Simulation summary

Neutral H at an interstitial site (H_i) in Ba3Sc2WO9 (P-3m1, no. 164) (30 atoms per supercell) was studied in HSE06 (remark: doubtful: the k-mesh, or the interpolation on it, may be too coarse), where its calculated largest Eg near the Fermi energy equals 3.655 eV.

Neutral S on the Se site (SSe) (site 1 of 4) in Cd6SSe4Te (Cm, no. 8) (36 atoms per supercell) was studied in CAM-B3LYP, where its calculated largest Eg near the Fermi energy equals 3.933 eV and its calculated HOMO-LUMO gap equals 3.933 eV.

Within HISS, Se substituting for Te (site 3 of 4) in GeBi4Te7 (P-3m1) (1 in 21) is found to have a calculated largest Eg near the Fermi energy of 1.027 eV and a calculated HOMO-LUMO gap of 1.027 eV. When undoped GeBi4Te7 (P-3m1) is measured, the band gap is 0.21 eV (powder, temperature dependence of resistivity in the intrinsic region).

Within HSE06, N-site As (AsN) (next to 3 B) in AlB4N5 (Imm2, no. 44) (1 in every 25 substituted) is found to have a calculated largest Eg near the Fermi energy of 3.856 eV and a calculated HOMO-LUMO gap of 3.856 eV.

Within PBEsol, a neutral O vacancy (site 5 of 8) in Mg5Zn3O8 (Pm) (32-atom cell) is found to have a calculated largest Eg near the Fermi energy of 0.802 eV and a calculated HOMO-LUMO gap of 0.556 eV.

Bi2O2Se (I4/mmm, no. 139) was studied in vdW-DF2, where its calculated largest Eg near the Fermi energy equals 0.556 eV and its calculated HOMO-LUMO gap equals 0.556 eV.

Within B1WC, B5P2AsSb2 (R3m) is found to have a calculated largest Eg near the Fermi energy of 1.187 eV and a calculated HOMO-LUMO gap of 1.187 eV.

Sb-site Bi (BiSb) in SrAuSbTe3 (P21/m, no. 11) (1 in every 4 substituted) was studied in HSE12, where its calculated largest Eg near the Fermi energy equals 1.141 eV and its calculated HOMO-LUMO gap equals 1.141 eV.

Pb-site Cu (CuPb) in Pb2Bi2Se5 (P-3m1, no. 164) (1 in every 8 substituted) was studied in HSE06 (remark: doubtful: the k-mesh, or the interpolation on it, may be too coarse), where its calculated largest Eg near the Fermi energy equals 0.948 eV.

Within HSE06, a neutral S vacancy (VS) (site 1 of 2) in a sheet of ZrS2Br2 (30 atoms per supercell) is found to have a calculated largest Eg near the Fermi energy of 2.534 eV and a calculated HOMO-LUMO gap of 2.534 eV.

Within HSE06, Se-site Te (TeSe) (site 2 of 2) in ordered CuAlS0.5Se1.5 (C2, no. 5) (1 in every 18 substituted) is found to have a calculated largest Eg near the Fermi energy of 2.408 eV and a calculated HOMO-LUMO gap of 2.408 eV.

Within HSE06, Sb-site Te (TeSb) (next to 1 Al, 2 Ga and 1 In) in InGa4AlSb6 (P2, no. 3) (1 in every 24 substituted) (remark: doubtful: the k-mesh, or the interpolation on it, may be too coarse) is found to have a calculated largest Eg near the Fermi energy of 0.688 eV.

Ga2S2Se (I41md) was studied in WC, where its calculated largest Eg near the Fermi energy equals 2.324 eV and its calculated HOMO-LUMO gap equals 2.324 eV.

In2Al3PSb4 (Imm2) was studied in HSE06, where its calculated largest Eg near the Fermi energy equals 0.974 eV and its calculated HOMO-LUMO gap equals 0.974 eV.

MgCd5S2Se4 (R3, no. 146) was studied in LDA, where its calculated largest Eg near the Fermi energy equals 0.941 eV and its calculated HOMO-LUMO gap equals 0.941 eV.

Within HSE06+D3(BJ), monoclinic As2Se3 (P21/c, no. 14) is found to have a calculated largest Eg near the Fermi energy of 2.041 eV and a calculated HOMO-LUMO gap of 2.041 eV. Measurements on As2Se3 (P21/c) find a band gap of 1.8 eV.